Calculated properties

With GGA-PBEsol, we obtain for GeGa2Te4 (I-4m2, No. 119) a volume per atom of 26.5 A^3/atom.

With GGA-PBEsol, we obtain for ordered NiGe0.5Si0.5 (Pmc21, No. 26) (ε_biax = +2.4% in the (001) plane) a volume per atom of 12.8 A^3/atom.

With r2SCAN+rVV10, we obtain for SrPbTi2O6 (strontium lead titanium oxide) (P4/mmm, No. 123) (ε_biax = -1% in the (001) plane) a volume per atom of 11.8 A^3/atom.

With GGA-PBE, we obtain for erbium monosulfide (ErS) (F-43m, No. 216) (ε_biax = -2.25% in the (001) plane) a volume per atom of 29.7 A^3/atom. When unstrained ErS (Fm-3m) is measured, the volume is 20.15 Å³/atom (diffraction).

With MACE-MPA-0 (machine-learned potential), we obtain for ordered ScAl0.5Ga0.5P2 (P3m1, No. 156) a volume per atom of 23.6 A^3/atom.

Calculations on Ba2PbGeF12 (C2/m) (-3% uniaxial strain along [010]) with GGA-PBEsol yield a volume per atom of 14.7 A^3/atom.

With GGA-PBE, we obtain for AsGa2AlN4 (P-42m, No. 111) a volume per atom of 12.5 A^3/atom.

With r2SCAN meta-GGA, we obtain for Mg3GaAlO6 (R3m) (+1% uniaxial strain along [0001]) a volume per atom of 10.8 A^3/atom.

Calculations on ScGaSb2 (scandium gallium antimonide) (P3m1, No. 156) with DFT-LDA yield a volume per atom of 31.1 A^3/atom.

With GGA-PBEsol, we obtain for PbGe2Se3 (P-3m1, No. 164) a volume per atom of 23.6 A^3/atom.

Calculations on RuCo3Si4 (ruthenium cobalt silicide) (R3, No. 146) (ε_biax = +3% in the (10-10) plane) with MACE-MPA-0 (machine-learned potential) yield a volume per atom of 11.9 A^3/atom.

Calculations on Ga3AlAs4 (P-4m2) (+1% biaxial strain in the (001) plane) with GGA-PBEsol yield a volume per atom of 23.2 A^3/atom.

Calculations on Hf2Ti3CN4 (C2/m, No. 12) (ε_biax = +3% in the (100) plane) with DFT-LDA yield a volume per atom of 10.6 A^3/atom.

With PET-OMat-S (machine-learned potential), we obtain for GdFeGa2 (Cmmm) a volume per atom of 19.2 A^3/atom.

Calculations on Al5InAs6 (P31m) with r2SCAN meta-GGA yield a volume per atom of 23.7 A^3/atom.

With GGA-PBEsol, we obtain for ordered W0.25Mo0.75 (P4/mmm, No. 123) a volume per atom of 15.4 A^3/atom.

With MACE-MPA-0 (machine-learned potential), we obtain for Y2ZrO5 (yttrium zirconium oxide) (Pnma, No. 62) (ε_[001] = +1%, uniaxial) a volume per atom of 14.9 A^3/atom.

Calculations on Pb2BiTaO6 (lead bismuth tantalum oxide) (Amm2, No. 38) (ε_biax = +2.4% in the (001) plane) with GGA-PBE yield a volume per atom of 17.9 A^3/atom.

With MACE-MPA-0+D3(BJ) (machine-learned potential), we obtain for cadmium monosulfide (CdS) (P63mc, No. 186) a volume per atom of 25.3 A^3/atom. Experimentally, CdS (F-43m) has a volume of 24.81 Å³/atom (diffraction).

With PET-MAD-S 1.6 (machine-learned potential), we obtain for Ti2CN (P-3m1, No. 164) a volume per atom of 9.8 A^3/atom.

With MACE-MPA-0 (machine-learned potential), we obtain for Ru2GeSi (P4/mmm) a volume per atom of 13.2 A^3/atom.

Calculations on Sc3GaN4 (P-6m2) with GGA-PBEsol yield a volume per atom of 12.7 A^3/atom.

Calculations on VGeSi (P4mm, No. 99) with MACE-MPA-0 (machine-learned potential) yield a volume per atom of 13.7 A^3/atom.

With GGA-PBE, we obtain for MgTiOs2C4 (magnesium titanium osmium carbide) (P4mm, No. 99) a volume per atom of 11.9 A^3/atom.

Calculations on KZnP (potassium zinc phosphide) (P63/mmc, No. 194) (ε_biax = +1% in the (0001) plane) with PET-OMat-S+D3(BJ) (machine-learned potential) yield a volume per atom of 24.1 A^3/atom. Experiment gives unstrained KZnP (P63/mmc) a volume of 24.48 Å³/atom (diffraction).

With GGA-PBEsol, we obtain for CoAl (P-6m2) a volume per atom of 12.0 A^3/atom.

Calculations on PtCo3SnS2 (platinum cobalt tin sulfide) (R-3m, No. 166) with GGA-PBEsol yield a volume per atom of 14.5 A^3/atom.

With rigid-ion Morse (force field), we obtain for Nd2O3 (P-3m1) (+1% biaxial strain in the (0001) plane) a volume per atom of 15.8 A^3/atom. When unstrained Nd2O3 (P321) is measured, the volume is 15.35 Å³/atom (diffraction).

With GGA-PBEsol, we obtain for FeCo2Ni4Au intermetallic (Pmm2, No. 25) (ε_biax = +2% in the (100) plane) a volume per atom of 11.5 A^3/atom.

Calculations on TiTa2AlCo8 (P3m1) with SevenNet-l3i5 (machine-learned potential) yield a volume per atom of 12.4 A^3/atom.

Calculations on MnFeNi intermetallic (Cm, No. 8) (ε_[010] = +0.75%, uniaxial) with MEAM (force field) yield a volume per atom of 11.8 A^3/atom.

Calculations on LaAgO2 (lanthanum silver oxide) (R-3m, No. 166) (ε_[0001] = +2%, uniaxial) with r2SCAN meta-GGA yield a volume per atom of 19.5 A^3/atom.